Computed values

formula; symmetry; case; method; remark; result; measured
ZrNb3Si4; Pmm2; -; PET-OMat-S (machine-learned potential); -; lowest optical phonon at the zone centre (negative if imaginary) -58.11 cm⁻¹; -
MoLa2N2O2; P-6m2, no. 187; at 6 GPa; LAK; -; magnetic moment 0.18 μB per atom; -
diiron trisulfide; R-3c, no. 167; (0001)-plane biaxial strain: -0.8%; PBE; -; "lattice constant a 5.788 Å; lattice constant c 14.10 Å; density 5.061 g/cm³; mean distance to the nearest neighbour 2.239 Å; shortest distance from Fe to its first shell of neighbours 2.239 Å; longest distance from Fe to its first shell of neighbours 2.253 Å"; unstrained Fe2S3 (phase not stated): density 4.3 g/cm³ (293 K)
ordered MoS1.5Se0.5; P-3m1, no. 164; -; PBE+D3(BJ); -; "lattice constant a 3.179 Å; lattice constant c 24.49 Å; density 5.687 g/cm³; mean distance to the nearest neighbour 2.421 Å"; -
RuCoPtSi6; I4mm; -; PBE; -; formation energy -0.40 eV per atom; -
Cd2HgZnS4; P3m1; -1% uniaxial strain along [11-20]; HSE06@PBE; -; calculated band gap 1.60 eV; -
tungsten(IV) oxide; P63/mmc, no. 194; -; rVV10; -; volume 11.7 Å³ per atom; WO2 (P21/c): volume 11.09 Å³/atom (diffraction)
ordered Hf0.625Ti0.375N; C2/m, no. 12; under +1.8% shear between [010] and [001]; PBEsol; -; "mean distance to the nearest neighbour 2.173 Å; shortest distance from Ti to its first shell of neighbours 2.159 Å; longest distance from Ti to its first shell of neighbours 2.197 Å"; -
Ge5SSe2Te2; Imm2; -; PET-MAD-S 1.6 (machine-learned potential); -; lowest optical phonon at the zone centre (negative if imaginary) -108.9 cm⁻¹; -
cadmium selenite; Pnma, no. 62; (010)-plane biaxial strain: +2.4%; PBEsol; -; "energy relative to the unstrained cell 5.307 meV/atom; mean in-plane stress, positive in tension 2.737 GPa"; -
Sc2YN3; I4/mmm; -; PBE; doubtful: so small a gap may close between the k-points; calculated band gap 0.02 eV; -
ordered Hg0.25Zn0.75S; P3m1, no. 156; -; PW91; -; hole mass (harmonic mean over directions) 0.406 m_e; -